Simulation summary

formula, space group, case, theory, remark, result, experimental value
Rb₂Tl₂V₂O₇, "P-3m1, #164", -, r2SCAN+U, -, volume per atom 18.8 Å³/atom, -
Sn₂O₃, "R-3, #148", -, r2SCAN+rVV10, -, magnetic moment 0.00 μB per atom, -
InSbTe, "Pnma, #62", face: (1 0 1), a search for surface states (r2SCAN+rVV10), -, theoretical total extent of surface states into the band gap 0.25 eV; theoretical band gap narrowing due to occupied surface states 0.11 eV; theoretical intrusion of empty surface bands into the bulk gap 0.13 eV, -
Bi24ScGa7O48, Cm, -, r2SCANh, -, theoretical band gap with SOC 3.13 eV; density ρ 8.33 g cm⁻³; E_hull (compound itself excluded from the hull) 75 meV/atom, -
FeAsO₄, "Pnma, #62", -, r2SCAN+U, -, bulk modulus B 94 GPa, -
MgZnS₂, "P-4m2, #115", (100)-oriented surface, "HSE06, as a correction to r2SCAN+rVV10", from the mean of two faces 0.7 eV apart, HSE06 ionization potential 6.98 eV; electron affinity χ calculated with HSE06 3.12 eV, -
Ta₄ZnB, "P4/mcc, #124", (001)-oriented surface, PBEsol, -, surface energy 2.89 J/m^2, -
V12RhGe3, Pmmm, -, r2SCAN, -, G-modulus 91 GPa; tensile modulus 238 GPa, -
PdAu₄, "R-3m, #166", "(0001)-oriented surface, slab: large", RPBE, -, hydrogen adsorption energy calculated with the RPBE functional 0.32 eV; sulfur adsorption energy calculated with the RPBE functional 0.027 eV; DFT-RPBE ΔΔE_ads(H − S) 0.29 eV, -
C15 CaIr₂, -, -, r2SCAN, -, density ρ 13.21 g cm⁻³; E_hull (compound itself excluded from the hull) 21 meV/atom; E_coh 5.97 eV atom⁻¹; density of states at the Fermi level 0.61 per eV per atom, -
GdNiSb₂, "P4/nmm, #129", -, r2SCAN, -, specific surface energy of the easiest face in its most favourable termination 0.76 J/m^2, -
Ba₄ZrO₆, "R-3c, #167", -, r2SCAN, -, magnetic moment 0.00 μB per atom, -
DyRhZn, "Pnma, #62", (210)-oriented surface, r2SCAN, -, r2SCAN-calculated adsorption energy E_ads for H₂O -0.89 eV; r2SCAN-calculated adsorption energy E_ads for NH₃ -1.04 eV; r²SCAN relative adsorption energy ΔΔE_ads(H₂O − NH₃) 0.141 eV, -
Rb₃NaW₂O₈, "P-3m1, #164", -, G₀W₀@r2SCAN, -, theoretical Eg (G0W0) 7.72 eV, -
Sr₂Bi₂S₅, "Pnma, #62", -, HSE06+D3, -, formation enthalpy -1.34 eV atom⁻¹, -
Mg₇Pd₂Ga₂, "C2/m, #12", -, r2SCAN, -, G-modulus 21 GPa; tensile modulus 56 GPa, -
Sr3WO6, R-3, -, HSE06, -, volume per atom 15.9 Å³/atom, -
InGeTe₃, "P-31m, #162", -, rev-vdW-DF2, -, magnetic moment 0.00 μB per atom, -
Pb₃(BO₃)₂, "C2/m, #12", -, "the RPA on parting layers (on PBEsol's orbitals, with r2SCAN+rVV10's spacing and relaxation)", -, exfoliation energy in the random phase approximation 22.9 meV/Å^2, -
LiBa8Zn7As8F8, I-4m2, -, r2SCANh, -, formation enthalpy -2.16 eV atom⁻¹, -
L10 NiZn, -, -, r2SCAN, -, magnetic moment 0.00 μB per atom, -
scheelite SrWO₄, -, -, r2SCAN, -, self-trapped electron level depth 2.00 eV; electron self-trapping energy 0.87 eV; Sr-centered electron polaron level depth 0.00 eV, -
Zr3Fe4Ge4, Immm, (121) surface, RPBE, -, oxygen adsorption energy calculated with the RPBE functional -1.649 eV, -
Ti₂Cu, "I4/mmm, #139", -, r2SCAN, -, density ρ 5.80 g cm⁻³; E_hull (compound itself excluded from the hull) -23 meV/atom; E_coh 4.53 eV atom⁻¹; density of states at the Fermi level 0.45 per eV per atom, -
schafarzikite-type NiSb₂O₄, -, -, r2SCAN+U, -, G-modulus 22 GPa; tensile modulus 59 GPa, -
ScSbS₃, "P2₁/m, #11", -, optB86b-vdW, -, magnetic moment 0.00 μB per atom, -
Sc3InO2, Pmmn, (001) surface, r2SCAN, -, E_vac − EF 4.01 eV, -
C54 TiGe₂, "Fddd, #70", compare: mixture, RPBE, -, V0 (RPBE) 16.56 Å³/atom; energy of formation E_f at the RPBE level -0.379 eV atom⁻¹, volume = 15.97 Å³/atom (diffraction)
Zr₆ON₅, "C2/m, #12", -, r2SCAN, -, density ρ 7.25 g cm⁻³; E_hull (compound itself excluded from the hull) 53 meV/atom; E_coh 7.14 eV atom⁻¹; density of states at the Fermi level 0.37 per eV per atom, -
Zn₈Ge₈Sb₁₅As, "C2, #5", -, HSEsol, -, formation enthalpy -0.05 eV atom⁻¹, -
Bi₆O₈S, "R-3, #148", -, r2SCAN, -, density ρ 8.37 g cm⁻³; E_coh 3.80 eV atom⁻¹, -
NdBi₂AuO₄, "P4/mmm, #123", -, r2SCAN, 4f moments left out, magnetic moment 0.00 μB per atom, -